- SrAuBi in P6$_{3}$/mmc, biaxial ε$_{∥}$ = -0.5%, (10$\bar{1}$0) plane: PBE (remark: without LO-TO splitting) highest phonon wavenumber at q = 0 (without LO–TO splitting) 120 cm⁻¹
- IrCo$_{2}$NiPt$_{4}$ in P4/mmm: PET-OMat-S (machine-learned potential) (remark: without LO-TO splitting) highest phonon wavenumber at q = 0 (without LO–TO splitting) 186 cm⁻¹
- h-BN in P6$_{3}$/mmc, [11$\bar{2}$0] axis strained uniaxially by +3%: rev-vdW-DF2 (remark: without LO-TO splitting) highest phonon wavenumber at q = 0 (without LO–TO splitting) 1308 cm⁻¹ [experimental value: unstrained BN (hexagonal, AA' stacking, P63/mmc): highest zone-centre phonon = 1366 cm⁻¹ (Raman spectroscopy)]
- Ga$_{4}$Te$_{2}$SeS in P3m1, biaxial ε$_{∥}$ = -1.2%, (0001) plane: PET-MAD-S 1.6+D3(BJ) (machine-learned potential) (remark: without LO-TO splitting) highest phonon wavenumber at q = 0 (without LO–TO splitting) 314 cm⁻¹
- BaGa$_{2}$H$_{2}$ in P$\bar{3}$m1, [0001] axis strained uniaxially by -1.5%: PET-MAD-S 1.6 (machine-learned potential) (remark: without LO-TO splitting) highest phonon wavenumber at q = 0 (without LO–TO splitting) 1477 cm⁻¹
- Ba3CaP2O in P4/mmm: PET-OMat-S (machine-learned potential) (remark: without LO-TO splitting) highest phonon wavenumber at q = 0 (without LO–TO splitting) 317 cm⁻¹
- TiW in Pm-3m, -1% biaxial strain in the (001) plane: PBEsol (remark: without LO-TO splitting) highest phonon wavenumber at q = 0 (without LO–TO splitting) 255 cm⁻¹
- cubic PbZrO3 in Pm-3m: PBE (remark: without LO-TO splitting) highest phonon wavenumber at q = 0 (without LO–TO splitting) 520 cm⁻¹
- Rb4CuBiBr3 in P-6m2: PET-OMat-S (machine-learned potential) (remark: without LO-TO splitting) highest phonon wavenumber at q = 0 (without LO–TO splitting) 327 cm⁻¹
- In$_{2}$Ga$_{2}$P$_{3}$As in Cm, cell parameters taken from In$_{2}$Ga$_{2}$P$_{3}$Sb: PBEsol (remark: without LO-TO splitting) highest phonon wavenumber at q = 0 (without LO–TO splitting) 323 cm⁻¹
- Li$_{2}$O in Pn$\bar{3}$m: PET-OMat-S (machine-learned potential) (remark: without LO-TO splitting) highest phonon wavenumber at q = 0 (without LO–TO splitting) 722 cm⁻¹ [experimental value: Li2O (antifluorite, Fm-3m): highest zone-centre phonon = 520 cm⁻¹ (powder, Raman spectroscopy)]
- Ge$_{6}$SSe$_{2}$Te$_{3}$ in C2/m: PET-OMat-S (machine-learned potential) (remark: without LO-TO splitting) highest phonon wavenumber at q = 0 (without LO–TO splitting) 171 cm⁻¹
- Pt$_{2}$Si in I4/mmm: PET-OMAD-S (machine-learned potential) (remark: doubtful; without LO-TO splitting) highest phonon wavenumber at q = 0 (without LO–TO splitting) 328 cm⁻¹
- In2Ga2SSe3 in P3m1: PBE+D3(BJ) (remark: without LO-TO splitting) highest phonon wavenumber at q = 0 (without LO–TO splitting) 291 cm⁻¹
- SC16 GaAs, P = 1 GPa: revPBE (remark: doubtful; without LO-TO splitting) highest phonon wavenumber at q = 0 (without LO–TO splitting) 238 cm⁻¹ [experimental value: GaAs (F-43m) at ambient pressure: highest zone-centre phonon = 267.5 cm⁻¹ (zone-centre TO phonon)]
- WMoN$_{2}$ in P3m1: PET-OMat-S (machine-learned potential) (remark: without LO-TO splitting) highest phonon wavenumber at q = 0 (without LO–TO splitting) 684 cm⁻¹
- SrTiO$_{3}$ in P4mm: MACE-MPA-0+D3(BJ) (machine-learned potential) (remark: without LO-TO splitting) highest phonon wavenumber at q = 0 (without LO–TO splitting) 540 cm⁻¹ [experimental value: SrTiO3 (cubic perovskite, Pm-3m): highest zone-centre phonon = 546.1 cm⁻¹ (single crystal, 300 K, FTIR reflectivity)]
- Mg$_{3}$As$_{2}$ in Pn$\bar{3}$m, cell parameters taken from Mg$_{3}$P$_{2}$: PBEsol (remark: without LO-TO splitting) highest phonon wavenumber at q = 0 (without LO–TO splitting) 390 cm⁻¹
- FePtPd$_{2}$Ni$_{4}$ in P4mm: EAM (force field) (remark: without LO-TO splitting) highest phonon wavenumber at q = 0 (without LO–TO splitting) 283 cm⁻¹
- GaAlNP in P3m1: PET-OMAD-S (machine-learned potential) (remark: without LO-TO splitting) highest phonon wavenumber at q = 0 (without LO–TO splitting) 658 cm⁻¹
- TaTiSi$_{2}$ in Cmmm: PET-OMAD-S (machine-learned potential) (remark: without LO-TO splitting) highest phonon wavenumber at q = 0 (without LO–TO splitting) 388 cm⁻¹
- cubic ZrO$_{2}$ in Fm$\bar{3}$m, P = 2 GPa: rigid-ion Morse (force field) (remark: without LO-TO splitting) highest phonon wavenumber at q = 0 (without LO–TO splitting) 721 cm⁻¹ [experimental value: ZrO2 (monoclinic, P21/c) at ambient pressure: highest zone-centre phonon = 753 cm⁻¹ (powder, Raman spectroscopy)]
- PtSe2, sheet: PET-OMAD-S (machine-learned potential) (remark: without LO-TO splitting) highest phonon wavenumber at q = 0 (without LO–TO splitting) 237 cm⁻¹
- ZnIn$_{2}$SiO$_{6}$ in P$\bar{6}$m2: PBE (remark: without LO-TO splitting) highest phonon wavenumber at q = 0 (without LO–TO splitting) 953 cm⁻¹